Relaxed structures from a DFT study of C on Mg's site in MgF2 (P42/mnm)

They can include metastable forms and reference structures, such as a clean host or a free molecule. Learned potentials proposed many of the starting structures, and made any amorphous part.

A periodic cell (CF128Mg63, charge +1, atomic moments summing to 0.7 μB), relaxed in r2SCAN:
192
Lattice="-9.2388 -9.2388 0 9.2388 -9.2388 0 0 -9.2388 12.1788" pbc="T T T"
F -1.388 -15.267 0.001
Mg -0.004 -13.874 0.001
F -3.189 -12.495 0.001
F 1.406 -12.49 0.001
F 5.987 -12.489 0.001
F -6.003 -10.682 0
F 3.236 -10.67 0.001
F -1.408 -10.646 0
C -8.704 -9.298 0.001
Mg -4.593 -9.251 0
Mg 4.639 -9.254 0.001
Mg 0.005 -9.249 0
F -7.999 -8.127 0.001
F -3.233 -7.85 0.001
F 1.395 -7.841 0.001
F 6.026 -7.846 0.001
F -6.102 -6.11 0.002
F 3.258 -6.052 0.001
F -1.411 -6.032 0.001
Mg 4.733 -4.737 0
Mg -4.63 -4.638 0
Mg -0.02 -4.635 0
F 1.426 -3.22 0.001
F -1.383 -1.495 0.003
F -8.317 -9.989 1.102
Mg -2.271 -16.213 1.531
F 0.918 -14.828 1.521
F -5.438 -13.042 1.5
F -0.89 -12.964 1.527
F 3.683 -13.002 1.525
Mg -6.777 -11.721 1.509
Mg -2.295 -11.568 1.524
Mg 2.313 -11.56 1.522
Mg 6.946 -11.537 1.497
F -3.729 -10.171 1.524
F 0.909 -10.166 1.514
F 5.537 -10.154 1.533
F -5.587 -8.348 1.494
F -0.92 -8.342 1.512
F 3.713 -8.347 1.521
Mg -2.311 -6.94 1.521
Mg 2.322 -6.948 1.515
F -3.745 -5.564 1.522
F 0.936 -5.518 1.513
F -0.913 -3.735 1.524
F -3.656 -14.817 1.551
F -0.876 -17.507 1.673
Mg 2.393 -16.088 1.659
F -3.206 -12.476 3.044
F 1.407 -12.485 3.045
F -7.865 -12.404 2.978
F 6.04 -12.448 3.031
F 3.226 -10.659 3.043
F -6.077 -10.625 2.974
F -1.403 -10.646 3.04
F 7.896 -10.641 3.041
Mg -4.626 -9.25 3.046
Mg 0.001 -9.246 3.024
Mg 4.622 -9.248 3.043
F -3.244 -7.846 3.032
F 1.396 -7.84 3.03
F -1.406 -6.027 3.032
F 3.239 -6.033 3.033
Mg -0.009 -4.63 3.035
F -3.22 -17.084 3.079
F 1.433 -17.113 3.051
F -1.408 -15.247 3.086
F 3.255 -15.244 3.14
Mg -4.57 -13.907 3.061
Mg -0.005 -13.871 3.059
Mg 4.652 -13.832 3.06
Mg -0.117 -18.36 3.165
F -5.54 -12.936 4.529
F 0.911 -10.16 4.542
F -0.92 -8.336 4.535
Mg 2.315 -6.934 4.542
F 0.926 -5.516 4.547
F 0.893 -19.357 4.553
F 3.698 -17.591 4.564
Mg 2.314 -16.184 4.628
Mg -2.335 -16.147 4.598
F -3.715 -14.762 4.6
F 0.914 -14.79 4.578
F 5.541 -14.752 4.572
F -0.897 -12.949 4.578
F 3.717 -12.933 4.572
F 8.341 -12.945 4.555
Mg -2.303 -11.557 4.568
Mg 2.308 -11.553 4.566
Mg 6.941 -11.551 4.562
Mg -6.95 -11.536 4.559
F -3.726 -10.169 4.554
F 5.54 -10.153 4.57
F 3.706 -8.343 4.567
Mg -2.317 -6.932 4.555
F -0.938 -17.53 4.685
Mg 0.002 -9.249 6.036
F -1.395 -19.881 6.093
Mg 0.001 -18.487 6.145
F -3.242 -17.073 6.116
F 1.4 -17.09 6.123
F 5.997 -17.074 6.064
F -6.018 -15.252 6.063
F 3.222 -15.255 6.117
F -1.404 -15.249 6.118
Mg 0.002 -13.865 6.1
Mg -4.628 -13.836 6.09
Mg 4.61 -13.838 6.089
F -7.841 -12.455 6.076
F -3.216 -12.451 6.093
F 1.399 -12.456 6.104
F 6.019 -12.451 6.087
F -6.033 -10.64 6.075
F -1.392 -10.645 6.088
F 3.207 -10.64 6.103
Mg -4.617 -9.254 6.094
Mg 4.62 -9.251 6.088
F 1.398 -7.848 6.056
F -1.405 -6.009 6.062
Mg -0.001 -4.624 6.08
F -0.936 -8.29 7.497
F -0.899 -22.186 7.601
Mg -2.306 -20.794 7.612
Mg 2.309 -20.791 7.614
F -3.728 -19.406 7.627
F 0.91 -19.4 7.638
F -5.545 -17.589 7.617
F -0.92 -17.574 7.646
F 3.707 -17.586 7.613
Mg -6.927 -16.181 7.553
Mg -2.317 -16.169 7.625
Mg 2.317 -16.177 7.639
Mg 6.905 -16.147 7.582
F -8.328 -14.788 7.603
F 0.928 -14.758 7.634
F 5.525 -14.761 7.579
F -3.697 -14.75 7.608
F -5.52 -12.931 7.607
F -0.895 -12.948 7.627
Mg -2.294 -11.553 7.619
Mg 2.29 -11.535 7.621
F -3.695 -10.156 7.61
F 0.895 -10.116 7.628
F 3.698 -12.937 7.65
F -5.985 -15.242 9.04
Mg -0.116 -9.121 9.019
Mg -0.008 -23.107 9.123
F -3.208 -21.714 9.135
F 1.406 -21.722 9.134
F -1.404 -19.884 9.141
F 3.227 -19.898 9.139
Mg -4.628 -18.486 9.134
Mg 4.625 -18.489 9.136
F -7.807 -17.11 9.129
F -3.246 -17.083 9.148
F 1.396 -17.081 9.15
F 6.019 -17.083 9.1
F -1.406 -15.266 9.149
F 3.241 -15.274 9.147
F 7.83 -15.245 9.094
Mg -0.006 -13.872 9.146
Mg 4.668 -13.907 9.118
Mg -4.586 -13.831 9.12
F -1.338 -10.644 9.142
Mg 0.001 -18.485 9.156
F -3.196 -12.449 9.151
F 1.375 -12.406 9.201
F 3.161 -10.624 9.207
F 8.361 -17.505 10.507
Mg -6.846 -16.084 10.522
F 5.539 -19.394 10.648
Mg 6.966 -16.212 10.649
F 5.582 -14.816 10.628
F 0.917 -24.065 10.661
F -0.891 -22.202 10.655
F 3.682 -22.24 10.655
Mg -2.296 -20.808 10.655
Mg 2.311 -20.799 10.659
F -3.729 -19.409 10.656
F 0.909 -19.405 10.665
F -5.59 -17.586 10.686
F -0.92 -17.581 10.668
F 3.713 -17.588 10.659
Mg -2.311 -16.179 10.659
Mg 2.322 -16.188 10.665
F -3.745 -14.803 10.658
F 0.937 -14.759 10.667
F -0.911 -12.975 10.657
F 3.801 -13.042 10.679
Mg 2.462 -11.721 10.671
Mg -2.29 -11.538 10.685
F 0.918 -9.988 11.077

A periodic cell (CF128Mg63), relaxed in r2SCAN with forces of up to 0.19 eV/Å left:
192
Lattice="-9.2388 -9.2388 0 9.2388 -9.2388 0 0 -9.2388 12.1788" pbc="T T T"
F -1.379 -15.266 0.013
Mg -4.608 -13.859 0.008
F 5.981 -12.505 0.016
F -6.028 -10.621 0.012
Mg 4.647 -9.254 0.003
Mg -0.011 -4.601 0.003
F 0.677 -17.826 0.375
F -3.711 -14.756 1.513
F 0.904 -14.827 1.504
F -5.506 -12.952 1.511
F 3.664 -13.01 1.514
F -0.887 -12.943 1.511
Mg 2.315 -11.557 1.514
Mg -2.302 -11.549 1.517
Mg 6.995 -11.489 1.504
F 0.91 -10.162 1.499
F -3.701 -10.136 1.509
F 5.517 -10.148 1.536
F -5.581 -8.341 1.504
F -0.915 -8.335 1.499
F 3.704 -8.333 1.501
Mg -2.312 -6.932 1.513
Mg 2.317 -6.928 1.502
F -3.763 -5.581 1.514
F 0.908 -5.545 1.499
F -0.904 -3.728 1.536
Mg -2.346 -16.172 1.572
Mg -6.928 -11.593 1.57
Mg 2.364 -16.12 1.651
F -1.111 -17.517 1.878
F -8.284 -10.37 1.884
Mg 4.645 -13.84 3.048
F -3.204 -12.452 3.039
F 1.405 -12.483 3.034
F 6.019 -12.464 3.02
F 3.218 -10.655 3.033
F -1.393 -10.638 3.032
Mg 0.005 -9.241 3.01
Mg 4.613 -9.242 3.042
F -3.236 -7.841 3.033
F 1.401 -7.845 3.011
F -1.41 -6.026 3.031
F 3.227 -6.014 3.022
Mg 0.005 -4.631 3.04
Mg -0.03 -18.513 3.053
F 1.42 -17.069 3.075
F -3.353 -16.995 3.109
F -1.457 -15.171 3.081
F 3.245 -15.24 3.124
Mg -4.609 -13.852 3.059
Mg -0.011 -13.866 3.051
F -7.742 -12.606 3.108
F -5.928 -10.698 3.077
F 7.804 -10.671 3.116
Mg -4.617 -9.256 3.051
F 0.915 -10.162 4.526
F -0.914 -8.33 4.527
Mg 2.315 -6.929 4.518
F 0.923 -19.392 4.635
F -0.908 -17.56 4.635
F 3.714 -17.573 4.575
Mg -2.303 -16.171 4.569
Mg 2.296 -16.19 4.616
F 0.91 -14.773 4.576
F 5.54 -14.764 4.574
F -3.69 -14.742 4.586
F 8.323 -12.97 4.567
F -5.494 -12.932 4.587
F -0.885 -12.924 4.579
F 3.721 -12.945 4.574
Mg 2.316 -11.559 4.558
Mg 6.912 -11.572 4.572
Mg -6.925 -11.545 4.564
Mg -2.299 -11.546 4.566
F 5.511 -10.164 4.57
F -3.677 -10.132 4.578
F 3.675 -8.355 4.567
Mg -2.31 -6.928 4.557
F 0.888 -5.569 4.567
F -5.993 -15.238 6.019
Mg 0.012 -9.236 6.014
F 1.405 -7.842 6.03
F -1.41 -19.892 6.104
Mg -0.006 -18.489 6.107
F -3.225 -17.074 6.098
F 1.403 -17.08 6.137
F 6.015 -17.069 6.088
F 3.224 -15.259 6.111
F -1.393 -15.248 6.105
Mg 0.003 -13.858 6.096
Mg 4.62 -13.864 6.092
Mg -4.59 -13.835 6.088
F -7.826 -12.465 6.094
F 1.416 -12.471 6.091
F 6.012 -12.475 6.105
F -3.192 -12.439 6.104
F -6.003 -10.637 6.102
F -1.382 -10.63 6.088
F 3.221 -10.649 6.092
Mg -4.611 -9.243 6.094
Mg 4.625 -9.244 6.074
F -1.401 -6.021 6.09
Mg 0.003 -4.616 6.073
Mg -6.892 -16.135 7.492
F 0.915 -10.17 7.542
F -0.925 -8.328 7.536
F -0.917 -22.201 7.609
Mg -2.307 -20.791 7.611
Mg 2.317 -20.785 7.606
F -3.719 -19.403 7.611
F 0.912 -19.395 7.63
F -5.51 -17.56 7.587
F -0.913 -17.571 7.63
F 3.743 -17.551 7.632
Mg -2.304 -16.168 7.607
Mg 2.317 -16.168 7.633
Mg 6.928 -16.163 7.605
F -8.314 -14.752 7.586
F -3.688 -14.754 7.609
F 5.53 -14.782 7.627
F 0.932 -14.743 7.634
F 3.705 -12.954 7.629
F -5.508 -12.932 7.609
F -0.886 -12.926 7.624
Mg 2.32 -11.557 7.608
Mg -2.287 -11.533 7.623
F -3.68 -10.132 7.622
F -7.832 -17.071 8.897
F -5.99 -15.234 9.032
Mg 0.009 -9.228 8.963
Mg 0.01 -23.089 9.113
F -3.215 -21.702 9.132
F 1.407 -21.697 9.131
F -1.399 -19.881 9.136
F 3.23 -19.881 9.132
Mg -4.609 -18.476 9.114
Mg 0.004 -18.479 9.137
Mg 4.634 -18.481 9.146
F -3.216 -17.08 9.129
F 1.406 -17.078 9.143
F -1.399 -15.254 9.133
F 3.231 -15.253 9.147
F 7.87 -15.29 9.147
Mg 0.002 -13.852 9.147
Mg 4.63 -13.859 9.131
Mg -4.587 -13.832 9.119
F -3.194 -12.438 9.143
F 6.12 -17.12 9.185
F 1.366 -12.37 9.189
F -1.353 -10.597 9.155
F 3.192 -10.617 9.153
Mg -6.895 -16.137 10.479
F 0.922 -24.009 10.628
F -0.908 -22.2 10.646
F 3.684 -22.231 10.648
F -3.719 -19.396 10.646
F 5.515 -19.404 10.644
F -5.527 -17.56 10.627
Mg -2.306 -16.166 10.65
F -3.747 -14.8 10.648
F -0.922 -12.968 10.645
Mg -2.305 -20.789 10.652
Mg 2.321 -20.788 10.652
F 0.914 -19.396 10.651
F -0.912 -17.57 10.652
F 3.729 -17.56 10.656
F 8.699 -17.449 10.707
Mg 2.315 -16.171 10.66
Mg 6.92 -16.11 10.695
F 0.922 -14.759 10.656
F 5.538 -14.751 10.652
F 3.74 -12.951 10.652
Mg 2.381 -11.577 10.696
Mg -2.305 -11.549 10.704
F 1.029 -9.775 10.702
C -8.349 -17.605 11.3
F -1.444 -10.689 12.146
Mg 0.007 -23.097 12.171
F -3.209 -21.698 12.173
F 1.406 -21.711 12.167
F -1.396 -19.879 12.167
F 3.232 -19.895 12.173
Mg -4.614 -18.478 12.17
Mg 0.006 -18.478 12.164
F -3.227 -17.08 12.166
F 1.404 -17.082 12.166
F 6.036 -17.07 12.153
F -6.127 -15.372 12.163
F -1.413 -15.254 12.171
F 3.23 -15.253 12.166
Mg -4.646 -13.893 12.174
F 1.413 -12.453 12.153

A periodic cell (CF128Mg63), relaxed in r2SCAN with forces of up to 0.12 eV/Å left:
192
Lattice="-9.2388 -9.2388 0 9.2388 -9.2388 0 0 -9.2388 12.1788" pbc="T T T"
Mg -0.006 -13.865 0.002
Mg -4.599 -9.254 0.001
Mg 4.641 -9.261 0.002
F -6.108 -6.12 0.002
Mg -4.661 -4.671 0.003
Mg 4.644 -4.651 0.007
Mg -0.019 -4.61 0.003
F -3.293 -3.294 0.002
Mg -2.307 -16.174 1.546
F -3.708 -14.774 1.527
F 0.91 -14.818 1.512
F -5.519 -12.963 1.509
F 3.668 -13.01 1.525
F -0.892 -12.949 1.522
Mg -6.911 -11.561 1.546
Mg -2.306 -11.56 1.525
Mg 2.309 -11.566 1.519
Mg 6.939 -11.553 1.502
F 0.907 -10.168 1.511
F 5.504 -10.174 1.535
F -3.704 -10.149 1.521
F -5.56 -8.343 1.507
F -0.916 -8.343 1.51
F 3.696 -8.346 1.512
Mg -2.311 -6.939 1.521
Mg 2.311 -6.938 1.511
F -3.756 -5.582 1.522
F 0.912 -5.54 1.509
F -0.928 -3.761 1.54
Mg 2.349 -16.142 1.646
F -8.148 -10.112 1.624
F -0.91 -17.405 1.745
Mg 0.003 -18.487 2.991
F -3.216 -12.462 3.046
F 1.4 -12.481 3.043
F 6.016 -12.468 3.039
F 3.212 -10.657 3.043
F 7.849 -10.668 3.046
F -1.398 -10.648 3.042
Mg -0.002 -9.251 3.028
Mg 4.615 -9.248 3.04
F 1.394 -7.85 3.029
F -3.231 -7.849 3.039
F -1.403 -6.039 3.043
F 3.219 -6.025 3.032
Mg 0.002 -4.635 3.044
F -3.28 -17.051 3.07
F 1.444 -17.066 3.096
F -1.459 -15.173 3.087
F 3.243 -15.248 3.109
Mg -4.614 -13.868 3.05
Mg -0.009 -13.868 3.055
Mg 4.637 -13.851 3.056
F -7.82 -12.496 3.054
F -5.951 -10.691 3.074
Mg -4.615 -9.257 3.056
F -0.914 -8.341 4.548
Mg 2.313 -6.937 4.54
F 0.919 -19.395 4.569
F -0.904 -17.575 4.586
F 3.722 -17.574 4.58
Mg -2.305 -16.182 4.562
Mg 2.315 -16.178 4.62
F -3.711 -14.771 4.579
F 0.919 -14.769 4.58
F 5.535 -14.769 4.578
F -5.525 -12.958 4.572
F 8.328 -12.965 4.567
F -0.893 -12.935 4.584
F 3.711 -12.947 4.577
Mg -6.931 -11.556 4.568
Mg -2.305 -11.557 4.569
Mg 2.307 -11.562 4.567
Mg 6.939 -11.552 4.553
F 0.909 -10.163 4.551
F 5.523 -10.165 4.566
F -3.69 -10.149 4.581
F 3.69 -8.351 4.568
Mg -2.315 -6.939 4.565
F 0.907 -5.55 4.567
F -1.401 -19.889 6.091
Mg 0.002 -18.491 6.077
F -3.225 -17.091 6.092
F 1.404 -17.086 6.122
F 6.013 -17.08 6.09
F -6.014 -15.265 6.062
F -1.393 -15.264 6.096
F 3.223 -15.258 6.12
Mg -4.611 -13.861 6.083
Mg 0.001 -13.865 6.097
Mg 4.616 -13.854 6.094
F -7.838 -12.474 6.092
F -3.209 -12.461 6.098
F 1.4 -12.459 6.105
F 6.017 -12.463 6.087
F -6.014 -10.646 6.095
F -1.387 -10.644 6.093
F 3.209 -10.647 6.101
Mg -4.612 -9.252 6.098
Mg 4.621 -9.254 6.078
Mg 0.002 -9.248 6.054
F 1.4 -7.854 6.061
F -1.406 -6.023 6.084
Mg -0.003 -4.629 6.081
Mg -6.923 -16.177 7.549
F -0.908 -22.195 7.606
Mg -2.308 -20.796 7.604
Mg 2.309 -20.8 7.607
F -3.723 -19.407 7.613
F 0.91 -19.403 7.611
F -5.531 -17.583 7.606
F -0.912 -17.582 7.612
F 3.714 -17.577 7.622
Mg -2.308 -16.183 7.602
Mg 2.313 -16.178 7.633
Mg 6.914 -16.161 7.605
F -8.33 -14.788 7.605
F -3.697 -14.77 7.605
F 0.923 -14.762 7.628
F 5.524 -14.77 7.607
F -0.9 -12.951 7.62
F -5.519 -12.949 7.604
F 3.703 -12.946 7.636
Mg 2.301 -11.55 7.622
Mg -2.293 -11.55 7.617
F -3.694 -10.155 7.62
F 0.906 -10.139 7.615
F -0.92 -8.314 7.552
Mg -0.006 -23.108 9.123
F -3.218 -21.706 9.132
F 1.4 -21.721 9.13
F -1.402 -19.89 9.131
F 3.216 -19.894 9.132
Mg -4.618 -18.489 9.126
Mg -0.001 -18.492 9.127
Mg 4.62 -18.489 9.14
F -7.805 -17.089 9.089
F -3.229 -17.09 9.129
F 1.397 -17.088 9.144
F 6.034 -17.092 9.137
F -1.401 -15.277 9.128
F 3.225 -15.266 9.145
F -5.997 -15.248 9.05
F 7.822 -15.243 9.118
Mg -0.003 -13.871 9.141
Mg 4.637 -13.882 9.133
Mg -4.598 -13.85 9.117
F -3.215 -12.464 9.125
F -1.363 -10.643 9.144
Mg -0.051 -9.19 9.051
F 1.37 -12.406 9.185
F 3.18 -10.626 9.175
F 8.435 -17.45 10.528
Mg -6.862 -16.114 10.529
F 3.67 -22.252 10.648
F -0.898 -22.198 10.65
F -3.715 -19.397 10.646
F 5.506 -19.416 10.638
F -0.915 -17.583 10.65
Mg -2.31 -16.18 10.65
F -3.759 -14.82 10.65
F -0.935 -13.001 10.637
F 0.915 -24.055 10.655
Mg -2.304 -20.8 10.652
Mg 2.309 -20.805 10.653
F 0.907 -19.406 10.65
F -5.55 -17.571 10.657
F 3.708 -17.581 10.659
Mg 2.312 -16.18 10.664
Mg 6.939 -16.176 10.673
F 0.922 -14.766 10.661
F 5.543 -14.783 10.652
F 3.738 -12.981 10.658
Mg -2.332 -11.584 10.676
Mg 2.377 -11.619 10.692
F 0.98 -9.913 10.8
C -8.923 -18.342 11.939
F -7.951 -17.312 12.011
F -1.406 -24.478 12.175
F -3.212 -21.708 12.175
F 1.403 -21.725 12.173
F -5.988 -19.898 12.164
F -1.403 -19.889 12.174
F 3.219 -19.904 12.174
Mg -0.001 -18.492 12.171
F -3.228 -17.088 12.172
F 1.393 -17.09 12.173
F 6.022 -17.083 12.174
F -1.408 -15.275 12.172
F 3.227 -15.269 12.174
F 1.397 -12.445 12.169
F -1.482 -10.802 12.154

A periodic cell (CF128Mg63), relaxed in r2SCAN:
192
Lattice="-9.2388 -9.2388 0 9.2388 -9.2388 0 0 -9.2388 12.1788" pbc="T T T"
F 1.515 -16.938 0.019
F -1.392 -15.269 0.001
F -3.222 -12.452 0.002
F 1.413 -12.445 0.002
F -6.032 -10.63 0.003
F -1.394 -10.625 0.002
F 3.236 -10.633 0.002
Mg 0.003 -9.227 0.005
F -3.218 -7.814 0.002
F 1.403 -7.828 0.002
F 5.997 -7.831 0.005
F -1.4 -5.996 0.003
F 3.218 -6.016 0.001
F 1.404 -3.238 0.006
F 8.059 -10.437 0.198
C 9.038 -9.468 0.266
Mg -2.322 -16.156 1.494
Mg 2.333 -16.135 1.499
F -3.71 -14.765 1.52
F 0.936 -14.722 1.539
F -5.525 -12.951 1.519
F -0.913 -12.945 1.515
F 3.767 -12.898 1.526
Mg -6.91 -11.567 1.492
Mg -2.308 -11.54 1.511
Mg 2.314 -11.539 1.524
F -8.508 -10.233 1.53
F 5.565 -10.152 1.52
F -3.712 -10.142 1.515
F 0.918 -10.135 1.525
F -5.498 -8.3 1.536
F -0.905 -8.312 1.525
F 3.716 -8.331 1.527
Mg -2.307 -6.915 1.524
Mg 2.311 -6.924 1.522
F -3.664 -5.464 1.527
F 0.905 -5.517 1.527
F -0.916 -3.671 1.518
F -1.006 -17.726 1.564
Mg 6.856 -11.617 1.661
F -3.211 -17.076 3.033
F 1.383 -17.089 3.035
F -1.378 -15.291 3.018
Mg -4.618 -13.856 3.037
Mg 0.003 -13.849 3.035
F -3.223 -12.454 3.028
F -7.847 -12.437 3.026
F 1.405 -12.443 3.046
F -6.062 -10.61 3.011
F -1.397 -10.628 3.03
F 3.234 -10.631 3.046
Mg -4.619 -9.227 3.034
Mg 0.004 -9.228 3.049
F -3.213 -7.825 3.044
F 1.403 -7.828 3.044
F -1.397 -5.999 3.046
F 3.22 -6.015 3.042
Mg -0.011 -18.468 3.118
F 3.217 -15.257 3.051
Mg 4.597 -13.874 3.062
F 5.994 -12.48 3.136
F 7.819 -10.657 3.095
Mg 4.622 -9.229 3.052
Mg 0.004 -4.611 3.052
F -5.533 -12.941 4.548
Mg -2.31 -11.542 4.539
F -3.72 -10.148 4.549
F 0.903 -19.389 4.586
F -0.922 -17.565 4.595
F 3.701 -17.566 4.556
Mg -2.313 -16.156 4.562
Mg 2.298 -16.173 4.56
F -3.71 -14.764 4.552
F 0.906 -14.77 4.556
F 5.519 -14.774 4.574
F 3.697 -12.953 4.574
F -0.916 -12.95 4.55
F 8.332 -12.937 4.572
Mg -6.926 -11.543 4.559
Mg 2.312 -11.538 4.571
Mg 6.926 -11.547 4.634
F 0.916 -10.138 4.564
F 5.535 -10.141 4.572
F -0.906 -8.316 4.564
F 3.717 -8.318 4.566
Mg -2.306 -6.921 4.572
Mg 2.309 -6.924 4.571
F 0.917 -5.514 4.565
F -1.401 -10.634 6.05
Mg 0.005 -23.091 6.097
F 1.401 -21.685 6.081
F -1.397 -19.868 6.119
Mg -4.619 -18.466 6.097
Mg 0 -18.471 6.12
Mg 4.615 -18.469 6.078
F -3.217 -17.067 6.083
F 1.393 -17.079 6.083
F -6.021 -15.252 6.088
F -1.403 -15.251 6.078
F 3.212 -15.26 6.079
F 7.843 -15.246 6.084
Mg -4.626 -13.855 6.077
Mg 0.003 -13.856 6.077
Mg 4.612 -13.86 6.095
F -3.226 -12.457 6.051
F 1.396 -12.454 6.081
F 6.015 -12.456 6.119
F -6.021 -10.634 6.076
F 3.227 -10.63 6.085
Mg 0.003 -9.231 6.1
F -3.222 -7.838 6.081
F 1.402 -7.83 6.084
Mg -2.31 -11.544 7.549
F -0.902 -22.165 7.608
Mg -2.311 -20.782 7.639
Mg 2.314 -20.777 7.608
F -3.693 -19.371 7.61
F 0.916 -19.377 7.625
F -5.522 -17.556 7.609
F -0.908 -17.554 7.626
F 3.69 -17.575 7.594
Mg -6.937 -16.17 7.622
Mg -2.308 -16.155 7.609
Mg 2.308 -16.164 7.607
Mg 6.935 -16.165 7.611
F -8.323 -14.753 7.608
F -3.717 -14.77 7.593
F 0.9 -14.781 7.593
F 5.527 -14.761 7.603
F -0.915 -12.951 7.594
F -5.54 -12.947 7.594
F 3.711 -12.948 7.604
Mg 2.308 -11.539 7.611
F -3.718 -10.149 7.595
F 0.907 -10.149 7.6
F -0.915 -8.328 7.599
Mg 0 -23.084 9.133
F -3.22 -21.692 9.146
F 1.406 -21.679 9.13
F -1.394 -19.866 9.147
F 3.235 -19.871 9.133
Mg -4.614 -18.47 9.134
Mg 0.003 -18.467 9.147
Mg 4.62 -18.462 9.119
F -7.834 -17.065 9.13
F -3.211 -17.061 9.133
F 1.4 -17.071 9.134
F 5.939 -17.021 9.094
F -6.016 -15.252 9.135
F 3.217 -15.257 9.131
F -1.399 -15.236 9.134
F 7.816 -15.21 9.114
Mg -4.641 -13.871 9.114
Mg 0.011 -13.851 9.118
Mg 4.62 -13.856 9.129
F -3.246 -12.479 9.052
F 1.45 -12.53 9.097
F -1.432 -10.672 9.078
F 3.264 -10.658 9.115
Mg 0 -9.236 9.187
F 8.153 -17.595 10.486
Mg -2.358 -11.593 10.512
F 0.884 -10.314 10.501
F 0.934 -23.959 10.635
F -5.496 -17.543 10.639
Mg 6.926 -16.168 10.63
F -3.663 -14.705 10.649
Mg 2.311 -11.55 10.629
F -0.906 -22.173 10.665
F 3.763 -22.135 10.651
Mg -2.309 -20.78 10.665
Mg 2.314 -20.779 10.654
F -3.7 -19.375 10.665
F 0.919 -19.375 10.665
F 5.569 -19.384 10.665
F -0.906 -17.55 10.665
F 3.705 -17.576 10.655
Mg -6.934 -16.165 10.674
Mg -2.307 -16.153 10.655
Mg 2.311 -16.162 10.651
F 0.898 -14.767 10.653
F 5.527 -14.762 10.658
F -0.909 -12.904 10.666
F 3.714 -12.949 10.66
Mg 0.018 -23.113 12.172
Mg -4.638 -18.453 12.173
Mg 4.613 -18.466 12.174
F -5.941 -15.183 12.174
Mg 0.008 -13.863 12.174
Mg 4.625 -13.856 12.171
Mg -4.574 -13.808 12.172
F -3.12 -12.354 12.173

A periodic cell (CF52Mg25, charge -3, atomic moments summing to 0.5 μB), relaxed in r2SCAN with forces of up to 0.55 eV/Å left:
78
Lattice="9.2388 0 -3.0447 0 4.6194 -9.1341 4.6194 9.2388 0" pbc="T T T"
Mg 6.889 6.94 -10.669
F 8.358 10.101 -10.696
Mg 11.579 11.587 -10.664
F 10.224 8.426 -10.593
F 10.129 12.953 -10.62
F 8.051 5.568 -10.313
Mg 9.248 4.629 -9.255
Mg 4.501 4.691 -9.154
F 0.313 4.907 -9.161
C 1.274 5.897 -9.175
F 3.232 7.853 -9.164
F 6.064 10.548 -9.168
F 7.873 12.39 -9.161
F 5.861 6.132 -9.108
F 7.786 7.924 -9.122
Mg 4.589 9.23 -9.137
Mg 9.252 9.247 -9.149
F 10.623 10.665 -9.139
F 12.457 12.425 -9.094
F 10.623 6.026 -8.994
F 5.539 3.744 -7.681
F 12.933 10.119 -7.666
F 8.322 5.554 -7.613
Mg 2.239 6.843 -7.618
Mg 6.92 6.914 -7.647
F 5.526 8.32 -7.61
F 10.168 8.365 -7.612
F 3.716 10.129 -7.595
F 8.331 10.122 -7.648
Mg 6.938 11.499 -7.648
Mg 11.559 11.548 -7.617
F 3.797 5.56 -7.517
F 5.59 12.674 -7.256
F 10.488 10.761 -6.165
F 3.334 3.144 -6.111
F 7.78 3.318 -6.129
Mg 4.671 4.589 -6.105
Mg 9.248 4.657 -6.147
F 6.071 5.991 -6.089
F 10.641 6.066 -6.096
F 3.224 7.821 -6.101
F 7.851 7.833 -6.115
Mg 4.625 9.212 -6.083
Mg 9.233 9.257 -6.108
F 6.145 10.467 -6.092
F 12.679 10.175 -4.98
F 10.224 3.822 -4.695
Mg 2.317 2.322 -4.643
Mg 6.932 2.326 -4.594
F 0.918 3.724 -4.572
F 5.529 3.697 -4.577
F 3.739 5.513 -4.583
F 8.359 5.516 -4.59
Mg 2.339 6.943 -4.568
Mg 6.956 6.914 -4.566
Mg 11.598 6.957 -4.563
F 5.523 8.255 -4.616
F 10.164 8.336 -4.635
F 8.356 10.127 -4.573
F 6.022 10.618 -3.249
F 6.007 1.434 -3.089
F 3.231 3.211 -3.109
F 7.812 3.246 -3.059
Mg 9.323 4.509 -3.081
Mg 4.617 4.602 -3.061
F 6.131 5.851 -3.12
F 10.611 5.988 -3.056
F 3.235 7.798 -3.095
F 7.967 7.761 -3.099
Mg 9.317 9.208 -3.073
F 12.361 7.749 -3.046
Mg 4.658 9.231 -2.967
F 5.618 8.041 -1.912
F 3.809 0.947 -1.651
Mg 2.236 2.228 -1.591
F 3.717 5.509 -1.562
Mg 6.978 6.859 -1.563
F 5.51 3.712 -1.542
